{"formula": "ordered In0.25Ga0.75S", "sg": "No. 156", "case": "zinc on the indium site (ZnIn), 1-in-4 replacement", "xc": "optB88-vdW", "remark": "doubtful", "net spin magnetic moment per cell [Bohr magnetons]": 0.000, "largest atomic spin magnetic moment [Bohr magnetons]": 0.000}
{"formula": "Hf4PtCd (100)", "sg": "No. 12", "case": "17.3 Å thick layer", "xc": "DFT-PBE", "N(E) within ~0.2 eV of E_F [states/eV per atom]": 1.016}
{"formula": "YNbO4 (001)", "sg": "No. 13", "case": "7.9 Å thick layer", "xc": "HSE06@PBE", "calculated bandgap energy [eV]": 5.62, "experiment": "bulk YNbO4 (monoclinic fergusonite, C2/c): band gap 4.56 eV (powder, 300 K, diffuse reflectance)"}
{"formula": "SrPbTi2O6", "sg": "No. 107", "case": "niobium on the titanium site (NbTi), 1-in-6 replacement", "xc": "PET-MAD-S 1.6 (machine-learned potential)", "substitutional energy [eV]": 1.54}
{"formula": "ordered Sn1.5Ge0.5C", "sg": "No. 156", "xc": "DFT (LDA)", "remark": "doubtful: it includes the strain energy of another functional's geometry", "formation energy per atom [eV/atom]": 0.76}
{"formula": "tetragonal SrTiO3 (100)", "sg": "No. 140", "case": "11.1 Å thick layer", "xc": "DFT-r2SCAN", "ionization potential [eV]": 6.51, "experiment": "SrTiO3 (cubic perovskite, Pm-3m): ionisation energy 7.5 eV ((001) face, photoelectron spectroscopy)"}
{"formula": "In3P2Sb (100)", "sg": "No. 119", "case": "10.8 Å thick layer", "xc": "DFT-HSE06", "calculated lowest direct bandgap [eV]": 1.278}
{"formula": "Sr2ZrRuO6", "sg": "I4/m", "xc": "DFT-PBE", "net spin moment [Bohr magnetons per atom]": 0.20}
{"formula": "Mn2Fe3 (001)", "sg": "No. 71", "case": "6.3 Å thick layer", "xc": "DFT-PBE", "remark": "doubtful", "mean nearest-neighbour (NN) spacing [Å]": 2.395, "height difference between the highest and lowest nuclei in the film [Å]": 4.792, "minimum nearest-neighbour distance [Å]": 2.394}
{"formula": "CdGeN2", "sg": "P3m1", "xc": "DFT-PBE", "remark": "doubtful: it includes the strain energy of another functional's geometry", "formation energy per atom [eV/atom]": 0.39}
{"formula": "fcc Al", "case": "neutral oxygen interstitial defect (O_i), 27-atom supercell", "xc": "revPBE+D3(BJ)", "N(E) within ~0.4 eV of E_F [states/eV per atom]": 0.353}
{"formula": "Hf2ZrNb2S10", "sg": "Cm", "xc": "PBE+D3(BJ)", "mean layer spacing [Å]": 5.726}
{"formula": "SrRuO3", "sg": "Pnma", "case": "(100) surface, 8.2 Å film", "xc": "DFT-PBEsol", "mean nearest-neighbour (NN) spacing [Å]": 2.027, "height difference between the highest and lowest nuclei in the film [Å]": 7.543, "minimum nearest-neighbour distance [Å]": 1.845}
{"formula": "ordered W0.5Mo0.5SSe", "sg": "No. 6", "case": "two-dimensional structure, 3 layers thick", "xc": "vdW-DF", "remark": "doubtful", "CBM depth below vacuum [eV]": 5.59}
{"formula": "Ni4AgCuSnSb", "sg": "I-4m2", "xc": "DFT (LDA)", "formation energy per atom [eV/atom]": -0.04}
{"formula": "Nb2CP", "sg": "P63/mmc", "case": "(11-20) surface, 8.2 Å film", "xc": "DFT-r2SCAN", "work function Φ [eV]": 4.10}